| Formula | Symmetry | System | lab value | Theory | Result |
|---|---|---|---|---|---|
| alpha-C₃Mg₂ | - | - | - | HSE06 | theoretical smallest direct gap 3.546 eV; hole mass (harmonic mean over directions) 1.171 m_e; median energy of the optical transitions 5.982 eV |
| CH3N3O2Se | P-1 | +0.8% biaxial strain in the (010) plane | - | HISS | theoretical smallest direct gap 5.900 eV |
| cubic perovskite Cl₃CsPb | - | - | - | LDA (VWN) | theoretical smallest direct gap 1.893 eV |
| HfS₃Se₃Zr₂ | R3, No. 146 | -1% [112̄0] uniaxial strain | - | HSE06+D3(BJ) | theoretical smallest direct gap 2.061 eV |
| anatase (O₂Ti) | - | -1% isotropic strain within the (001) plane | unstrained O2Ti (anatase, I41/amd): smallest direct gap 3.5 eV | PBEsol | theoretical smallest direct gap 2.486 eV |
| C₈H₁₂ | C2/c, No. 15 | - | - | TASK | theoretical smallest direct gap 7.754 eV |
| ZnSb2O6 | C2/m | at 10 GPa | ZnSb2O6 (P42/mnm) at ambient pressure: band gap 3.31 eV (single crystal, 295 K, UV-vis absorption edge) | HSE06 | theoretical smallest direct gap 2.950 eV; hole mass (harmonic mean over directions) 1.266 m_e |
| SrPdCl6 | R-3m | - | - | r2SCAN+D3(BJ) | theoretical smallest direct gap 0.915 eV |
| C14H14N4O6 | P-1 | - | - | LDA | theoretical smallest direct gap 1.936 eV |
| Zn7HgSe7Te | P3m1 | +2% uniaxial strain along [0001] | - | HSE06 | theoretical smallest direct gap 0.940 eV; energy relative to the unstrained cell 2.804 meV/atom; uniaxial stress, positive in tension 1.918 GPa |
| Pt₃SSe₉Sn₂ | Cm, No. 8 | - | - | LDA | theoretical smallest direct gap 0.683 eV |
| SSe₅SiSn₂ | P3m1, No. 156 | - | - | HSE06 | theoretical smallest direct gap 1.331 eV; hole mass (harmonic mean over directions) 0.528 m_e |